Computed values

At the r²SCAN level, an arsenic-for-silicon substitution (As_Si) (site 9 of 10) in SnGeSi10 (space group P3m1) (substitution level 1/40) shows a substitution energy E_sub of 0.53 eV.
According to mBEEF, the U2RhC2 (001) surface (space group I4/mmm) (18.5 Å thick layer) has a magnetic moment of 0.54 μ_B/atom.
At the HSE06 level, Nb4VN5 (space group P-6m2) shows a density of states within about 0.4 eV of the Fermi energy of 0.059 states/eV per atom.
According to r²SCAN, substitutional germanium (Ge_Al) (site 1 of 2) in Al (space group P4132) (substitution level 1/40) (remark: doubtful) has a density of states within about 0.4 eV of the Fermi energy of 0.364 states/eV per atom.
According to MACE-MPA-0 (machine-learned potential), Bi3O4Cl (space group P4/mmm) has a volume per atom of 18.2 Å³/atom. Measurements on Bi3O4Cl (C2/c) find a volume of 18.66 Å³/atom (293 K, diffraction).
According to WC, a neutral vacancy on the cesium sublattice (V_Cs) in Cs2InCl5 (space group I4mm) (32-atom host supercell) has a cell spin magnetic moment of 0.997 μ_B and a largest on-site spin moment of 0.067 μ_B.
According to MACE-MPA-0 (machine-learned potential), a neutral vacancy on the cobalt sublattice (V_Co) (site 2 of 2) in Co4PtAl5 (space group P4/mmm) (40-atom supercell, referenced to the pure elements) has a defect formation energy of 1.28 eV.
According to GGA-PBEsol, the Y3PdAl5 (10-10) surface (space group P-62m) (18.1 Å thick layer) has a work function φ of 3.41 eV.
According to HSE06, the Sc6GeTe5 (010) surface (space group C2/m) (6.1 Å thick layer) has a calculated Eg of 0.00 eV.
At the HSE06 level, the Y4PdNi (001) surface (space group C2/c) (7.7 Å thick layer) shows a work function φ of 3.14 eV.
According to HSE06, the (001) surface of CeRu4Sn6 (space group I-42m) (4.9 Å film) has an E_surf of 1.61 J/m^2.
At the HSE06 level, a (100) surface slab of Ba2Ag (about 12 Å thick, with zinc in place of the outermost silver) shows a work function φ of 2.70 eV.
According to mBEEF, neutral copper at an interstitial site (Cu_i) in Ga4Al2PAs5 (space group Pm) (24-atom supercell, referenced to the pure elements) (remark: doubtful: it includes the strain energy of another functional's geometry) has a defect formation energy of 2.18 eV.
According to BEEF-vdW, RuPtAl4 (space group R-3m) (remark: doubtful: it includes the strain energy of another functional's geometry) has a formation enthalpy of -0.56 eV per atom.
At the SCAN level, KMgSbBr4Cl2 (space group C2) shows a formation enthalpy of -1.51 eV per atom.
According to r2SCAN+SOC, the (100) surface of Pt4Pd4Bi (space group I4/mmm) (12.7 Å film) has a density of states within about 0.2 eV of the Fermi energy of 0.982 states/eV per atom.
At the r²SCAN level, a neutral Si vacancy in CaAu6Si2 (space group P4/mmm) (36-atom cell, from the pure elements) shows a defect formation energy of 1.21 eV.
At the HSE06 level, Si5C3 (space group P3m1) shows a calculated Eg of 0.00 eV.
At the HSE06 level, S substituting for Sb in HgSbP (space group P3m1) (1 in 9) (remark: doubtful: it includes the strain energy of another functional's geometry) shows a substitution energy E_sub of 1.06 eV.
At the r²SCAN level, a (001) film of ZrTiSn (about 8 Å thick (on the ordered crystal's own axes), with Ga for the outermost Sn) shows a work function φ of 3.32 eV.
At the r²SCAN level, MnVCo4Sn6 (space group Immm) shows a mass density of 7.971 g/cm3, an average nearest-neighbor distance of 2.650 Å, a cell length a of 5.426 Å, a unit-cell edge length b of 8.867 Å, a c of 9.126 Å and an average distance between Mn and its 10 nearest neighbours of 2.684 Å.
At the r²SCAN level, the Pb3Se2Te (11-20) surface (space group P-3m1) (8.8 Å thick layer) shows an ionisation energy of 4.88 eV.
At the AM05 level, a platinum-for-aluminum substitution (Pt_Al) (next to 6 Al and 8 Ru) in Ru2Al3 (space group I4/mmm) (substitution level 1/15) shows a density of states within about 0.4 eV of the Fermi energy of 0.287 states/eV per atom.
According to r²SCAN, a neutral vacancy on the sodium sublattice (V_Na) in NaHSe (space group Ama2) (24-atom supercell, referenced to the pure elements) has a defect formation energy of 3.70 eV.
At the vdW-DF-cx level, the Ti5TaN6 (010) surface (space group C2/m) (4.5 Å thick layer) (remark: doubtful: it includes the strain energy of another functional's geometry) shows an E_surf of 3.25 J/m^2.
At the HSE06 level, neutral platinum on the calcium site (Pt_Ca) in CaPt2O4 (space group P42/mmc) (28-atom supercell, referenced to the pure elements) (remark: doubtful: it includes the strain energy of another functional's geometry) shows a defect formation energy of 6.38 eV.
At the PET-OMat-S (machine-learned potential) level, a gold-for-platinum substitution (Au_Pt) in HfRhPtZn (space group I-4m2) (substitution level 1/8) shows a substitution energy E_sub of 1.18 eV.
At the GGA-PBEsol level, the Hf5Rh4Cu (110) surface (space group P4/mmm) (6.9 Å thick layer) shows a density of states within about 0.2 eV of the Fermi energy of 0.645 states/eV per atom.
At the r²SCAN level, Pd12NiSn3 (space group P4/mmm) shows a density of states within about 0.4 eV of the Fermi energy of 0.804 states/eV per atom.
At the HSE06 level, In3LaY2Ga3 (space group Amm2) shows a density of states within about 0.4 eV of the Fermi energy of 0.467 states/eV per atom.
At the rMS-RPBEl level, BaLaTe2 (space group R-3m) shows a density of states within about 0.2 eV of the Fermi energy of 0.515 states/eV per atom and an average Fermi velocity of 4.955 10⁵ m/s.
According to HSE06, a neutral vacancy on the nitrogen sublattice (V_N) in K2SrNiN6O12 (space group Fm-3) (44-atom host supercell) has a largest on-site spin moment of 1.597 μ_B.